Calculated properties

crystal & space group & system & method & volume [Å³ per atom] & experiment \\
\hline
cubic Ti$_2$SrBaO$_6$ & No. 225 & -1% biaxial strain in the (111) plane & rigid-ion Morse (force field) & 12.3 & - \\
orthorhombic Co$_2$Hf$_3$Si$_3$ & No. 63 & +1% biaxial strain in the (001) plane & DFT-PBE & 15.5 & - \\
cubic Laves phase Pt$_2$Ca & - & - & DFT-PBE & 19.1 & - \\
monoclinic W$_5$Mo$_3$N$_8$ & No. 12 & -2.4% uniaxial strain along [001] & TPSS & 10.0 & - \\
AlSb & F-43m & +0.5% uniaxial strain along [111] & MACE-MPA-0 (machine-learned potential) & 30.0 & unstrained AlSb (F-43m): volume = 28.86 Å³/atom (diffraction) \\
rocksalt LuS & No. 225 & -2% biaxial strain in the (110) plane & PBE+D3(BJ) & 18.2 & unstrained LuS (Fm-3m): volume = 19.12 Å³/atom (diffraction) \\
monoclinic Ru$_2$GeSi & No. 4 & -2.25% uniaxial strain along [010] & DFT-PBE & 13.9 & - \\
rhombohedral MnSe & No. 166 & +0.75% biaxial strain in the (0001) plane & DFT-PBEsol & 18.7 & unstrained MnSe (P63mc): volume = 24.70 Å³/atom (diffraction) \\
CdZnSSe & P3m1 & - & PET-MAD-S 1.6+D3(BJ) (machine-learned potential) & 23.5 & - \\
cubic Cd$_3$Ta & No. 221 & -0.5% biaxial strain in the (001) plane & DFT (r2SCAN) & 19.3 & - \\
Nb2Mo5 & Fmmm & +1% uniaxial strain along [100] & DFT-PBEsol & 16.0 & - \\
rhombohedral Mo$_3$W & No. 166 & +1.2% uniaxial strain along [1-100] & EAM (force field) & 15.8 & - \\
rhombohedral SnSi$_3$ & No. 160 & +1.5% biaxial strain in the (0001) plane & DFT-PBEsol & 23.9 & - \\
rhombohedral NbTaLi$_2$O$_6$ & No. 146 & - & DFT-PBE & 10.9 & - \\
B20 RuSi & - & -3% uniaxial strain along [111] & DFT-PBE & 13.1 & - \\
cubic SnNi$_4$Lu & No. 216 & +1% biaxial strain in the (001) plane & DFT-PBEsol & 13.8 & unstrained SnNi4Lu (F-43m): volume = 14.18 Å³/atom (diffraction) \\